RbKPtC2 (P3m1) by evGW0@r²SCAN -> calculated lowest direct band-gap energy E_dir 1.721 eV
Sn2GeSiO8 (Cmm2) by optB88-vdW -> calculated lowest direct band-gap energy E_dir 1.687 eV
wurtzite cadmium sulphide, pressurized to 3 GPa by HSE06 -> calculated lowest direct band-gap energy E_dir 2.100 eV; vs lab value: CdS (P63mc) at ambient pressure: band gap 2.42 eV
Hg2InAlI4 (P1) by HISS -> calculated lowest direct band-gap energy E_dir 2.089 eV
Sc2InAlN4 (P4mm), (001) plane strained biaxially by +1.5% by SCAN -> calculated lowest direct band-gap energy E_dir 0.876 eV
RhGaS (Pmn21), -1% [010] uniaxial strain by LAK -> calculated lowest direct band-gap energy E_dir 0.862 eV
RbLiMgSe2 (I-4m2) by GW (G₀W₀@HSE06) -> calculated lowest direct band-gap energy E_dir 4.635 eV
Ba2SrPbTe4 (P2/m) by HSE06 -> calculated lowest direct band-gap energy E_dir 2.642 eV
TiSiC2 (R3m), (0001) plane strained biaxially by +2% by r2SCAN -> calculated lowest direct band-gap energy E_dir 1.431 eV
Ba2AuInO4 (P4/mmm) by HSE06 -> calculated lowest direct band-gap energy E_dir 3.248 eV
MgZn3S2Te2 (C2), +0.8% [100] uniaxial strain by GW (G₀W₀@r²SCAN) -> calculated lowest direct band-gap energy E_dir 2.976 eV
CuGa2AsS2 (I-4m2) by HSE06 -> calculated lowest direct band-gap energy E_dir 1.200 eV
Ag2WS4 (I-42m), +1% uniaxial strain along [100] by HSE06 -> calculated lowest direct band-gap energy E_dir 2.477 eV
CdHg4Se5 (I-4) by B1WC -> calculated lowest direct band-gap energy E_dir 0.371 eV
Ge3P4 (P-43m) by HSE06 -> calculated lowest direct band-gap energy E_dir 0.818 eV
RbMgAsCl6 (P312) by PBEsol -> calculated lowest direct band-gap energy E_dir 3.603 eV
RbZnP (P4/nmm) by HSE06 -> calculated lowest direct band-gap energy E_dir 0.866 eV
chalcopyrite-type CuPN2, (110) plane strained biaxially by -0.8% by CAM-B3LYP -> calculated lowest direct band-gap energy E_dir 6.950 eV
In5AlN6 (Pmm2) by MGGAC -> calculated lowest direct band-gap energy E_dir 0.476 eV
RbLi2AsBr6 (R-3), same cell size and shape as RbLi2SbBr6 by SCAN -> calculated lowest direct band-gap energy E_dir 3.456 eV
β-BaHfP2O8 by r²SCAN+rVV10 -> calculated lowest direct band-gap energy E_dir 5.160 eV
PbTe2 (Pnnm) by HSE06 -> calculated lowest direct band-gap energy E_dir 0.908 eV
ordered MgAs0.5P3.5 (P1) by evGW0@r²SCAN -> calculated lowest direct band-gap energy E_dir 1.268 eV
RbKCa2As2 (P4mm) by rSCAN -> calculated lowest direct band-gap energy E_dir 1.942 eV
KPtO6I (P312), (11-20) plane strained biaxially by -0.75% by r2SCAN -> calculated lowest direct band-gap energy E_dir 2.662 eV
CuAgGeS2Te (Cm), (010) plane strained biaxially by +1.5% by PBEsol (remark: doubtful: the gap is so narrow that the bands may be crossed or inverted) -> calculated lowest direct band-gap energy E_dir 0.084 eV
PtS (P42/mmc), -1% uniaxial strain along [100] by r2SCAN -> calculated lowest direct band-gap energy E_dir 0.742 eV; vs lab value: PtS (tetragonal, B17, P42/mmc): band gap 0.64 eV (polycrystal, thermal gap, p-type)
Cd4Hg3S6Se (R3m), pressurized to 2 GPa by HSE06 -> calculated lowest direct band-gap energy E_dir 0.707 eV
ordered Hg0.4Zn0.6S (R3m) by HSE06 -> calculated lowest direct band-gap energy E_dir 1.575 eV
KNaTiF6 (P312), (10-10) plane strained biaxially by +1% by r2SCAN -> calculated lowest direct band-gap energy E_dir 5.649 eV
ordered Ga0.4Al0.6N (Imm2), pressurized to 15 GPa by PBEsol+D3 -> calculated lowest direct band-gap energy E_dir 3.355 eV; vs lab value: Ga0.4Al0.6N (alloy, wurtzite, P63mc): band gap 4.72 eV (film, 295 K, optical transmission)
Rb2ZrCl4Br2 (I4/mmm) by HSE06 -> calculated lowest direct band-gap energy E_dir 4.321 eV; vs lab value: Rb2ZrCl4Br2 (alloy, Fm-3m): optical gap 3.78 eV (optical band gap)